{"compound": "cubic perovskite ZrBaO3", "method": "PET-OMat-S (machine-learned potential)", "atomic volume [Å^3/atom]": 15.2, "measured": "volume = 14.73 Å³/atom (diffraction)"}